Computed values

At the r2SCAN+rVV10 level, dipotassium selenate (K2SeO4) (P2_1/c) shows a volume of 14.9 Å³/atom. In the lab, K2SeO4 (Pnma) shows a volume of 17.19 Å³/atom (diffraction).
At the r2SCAN+rVV10 level, YTeS (Cmcm) shows a volume of 29.0 Å³/atom.
According to HISS, wurtzite-stannite CZGS has a calculated bandgap energy Eg from HISS of 2.30 eV and a calculated excess of the smallest direct bandgap over the fundamental bandgap at the HISS level of 0.00 eV. Measurements on Cu2ZnGeS4 (Pmn21) find a band gap of 2.14 eV (wurtz-stannite, indirect, E parallel to b, extrapolated to 0 K, polarised optical absorption).
At the r2SCAN meta-GGA level, the Ti3V2Ge3(0001) surface (P6_3/mcm) shows a specific surface energy of 1.94 J/m^2.